Task: estimate the r2SCAN meta-GGA result for orthorhombic RbAgH2Br4 in I222.
Answer: theoretical minimum direct energy gap 3.642 eV

Q: What does M06 give for rhombohedral ordered ZnS0.8Te0.2 in R3m (at 3 GPa)?
A: The theoretical minimum direct energy gap is 1.767 eV.

Task: estimate the HSE06 hybrid DFT result for rhombohedral MgZn2In2O6 in R3m.
Answer: theoretical minimum direct energy gap 2.250 eV

Q: What does B3LYP give for orthorhombic Lu3NbO7 in Cmcm?
A: The theoretical minimum direct energy gap is 4.731 eV.
In the lab, Lu3NbO7 (alloy, Fm-3m) shows a band gap of 3.8 eV (absorption edge in optical transmission).

Q: What does HSEsol give for rhombohedral La6MoO12 in R-3 (at 2 GPa)?
A: The theoretical minimum direct energy gap is 3.705 eV.

Task: estimate the DSH result for orthorhombic K3AlP2 in Ibam (+2.4% biaxial strain in the (001) plane).
Answer: theoretical minimum direct energy gap 1.847 eV

Task: estimate the HSE06 hybrid DFT result for trigonal ordered Cd0.25Hg0.375Zn0.375Se in P3m1 (on the lattice of Cd2Hg3Zn3S8).
Answer: theoretical minimum direct energy gap 0.984 eV

Q: What does DD-RSH-CAM+SOC give for monoclinic Ag2VPO6 in C2/m (at 8 GPa)?
A: The theoretical minimum direct energy gap is 4.442 eV.

Task: estimate the HSE06 hybrid DFT result for Ge2S3 in R-3 (+2% uniaxial strain along [0001]).
Answer: theoretical minimum direct energy gap 1.130 eV

Q: What does HLE16 give for rhombohedral Sr2AuN in R-3m?
A: The theoretical minimum direct energy gap is 1.582 eV.

Task: estimate the HSE06 hybrid DFT result for 2H-YCuO2 in P6_3/mmc (+1.6% uniaxial strain along [0001]).
Answer: theoretical minimum direct energy gap 4.111 eV, elastic strain energy 2.766 meV/atom and σ_uniaxial (tensile > 0) 3.639 GPa

Q: What does r²SCANh+SOC give for monoclinic K2ThPbSeS3 in Pm?
A: The theoretical minimum direct energy gap is 2.862 eV.

Task: estimate the HSE06 hybrid DFT result for triclinic Cu2HgBrCl2I in P1 (+1.6% biaxial strain in the (001) plane).
Answer: theoretical minimum direct energy gap 1.732 eV, elastic strain energy 0.972 meV/atom and ⟨σ_∥⟩ (tension positive) 0.336 GPa

Q: What does DD-RSH-CAM give for rhombohedral BiAlO3 in R3c (+2.4% biaxial strain in the (11-20) plane, other dimensions held)?
A: The theoretical minimum direct energy gap is 5.262 eV.

Task: estimate the HSE06 hybrid DFT result for rhombohedral ordered AlP0.5As0.5 in R3m (+0.75% biaxial strain in the (0001) plane).
Answer: theoretical minimum direct energy gap 2.969 eV

Q: What does HISS give for Mg3HgS4 in Cmmm?
A: The theoretical minimum direct energy gap is 1.589 eV.

Task: estimate the optB88-vdW result for orthorhombic arsenic pentaselenide in Fdd2.
Answer: theoretical minimum direct energy gap 1.823 eV

Q: What does BLYP give for tetragonal TiSi4C5 in I-4?
A: The theoretical minimum direct energy gap is 2.153 eV.

Q: What does r2SCAN meta-GGA give for triclinic ordered Cs0.25Rb0.75HSe in P1 (-2% uniaxial strain along [100])?
A: The theoretical minimum direct energy gap is 3.149 eV.

Q: What does evGW0@r²SCAN give for monoclinic Ge2C3 in C2/m?
A: The theoretical minimum direct energy gap is 1.432 eV.

Q: What does DFT-LDA give for trigonal Li2H6PtO6 in P-3 (-1.5% biaxial strain in the (0001) plane)?
A: The theoretical minimum direct energy gap is 2.673 eV.

Task: estimate the DFT-LDA result for tetragonal NaSbW2O8 in I-4.
Answer: theoretical minimum direct energy gap 2.866 eV

Task: estimate the HSE06 hybrid DFT result for rhombohedral germanium monosulfide in R-3m.
Answer: theoretical minimum direct energy gap 0.780 eV
Experimentally, GeS (Pnma) has a smallest direct gap of 1.59 eV (single crystal, 295 K, photoreflectance).

Task: estimate the PBE0 result for orthorhombic ordered Ge0.25Sn0.75O2 in Pmmm.
Answer: theoretical minimum direct energy gap 3.436 eV